DFT results

[r2SCAN] Os3GdB2 (#191): shear modulus = 126 GPa, Young's modulus = 328 GPa
[r2SCAN] VMnIr2 (P4/mmm): volume = 13.8 Å³/atom
[r2SCAN+rVV10] Sn4NdSb4 (#164): formation energy = -0.29 eV/atom
[HSE06] FeZnO2 (#115): band gap by HSE06 = 0.90 eV
[DD-r2SCANH] α-AlNaO2: excess of the least direct gap over the band gap by DD-r2SCANH = 0.00 eV
[r2SCAN] Ca2C3 (Cmce): density = 2.65 g/cm³, cohesive energy = 5.68 eV/atom
[r2SCAN+U fit to orders, Monte Carlo] hexagonal MnSrO3 (#194), transition: Néel: Néel temperature by the fit to orders = 151 K [experimental value: Néel temperature = 278 K]
[PBE] W2ScB6 (#166): density = 9.73 g/cm³, energy above competing phases = 9 meV/atom, cohesive energy = 6.99 eV/atom, states at Fermi level = 0.32 per eV per atom
[derived from the RPA on formation and cohesion (on PBEsol's orbitals)] orthorhombic MgSiN2 (Pna21): formation energy per N atom by the RPA = -2.56 eV
[r2SCANh] WSb2O6 (#14): magnetic moment = 0.00 μB/atom
[PBE] Y2Ca2S5 (#12): formation energy = -2.09 eV/atom
[PBE] Ga3NiMn5 (#12): largest atomic moment = 2.88 μB, magnetisation = 1.05 T, size of the spin polarisation at Fermi level = 30 %, lead of parallel spins over the best other order = -38 meV per magnetic atom
[r2SCAN] ThIn (P4/mmm): density = 10.09 g/cm³, energy above competing phases = 32 meV/atom, cohesive energy = 4.55 eV/atom, states at Fermi level = 1.03 per eV per atom
[HSE06] PbLi2SiS4 (#121): computed least direct gap = 3.12 eV, density = 3.87 g/cm³, energy above competing phases = 1 meV/atom [experimental value: band gap = 2.51 eV (tetragonal)]
[r2SCAN] PaURh2 (F-43m): density = 15.83 g/cm³, energy above competing phases = 69 meV/atom, cohesive energy = 6.34 eV/atom, states at Fermi level = 0.96 per eV per atom
[r2SCAN+U] PdSO4 (C2/c): density = 3.95 g/cm³, energy above competing phases = -43 meV/atom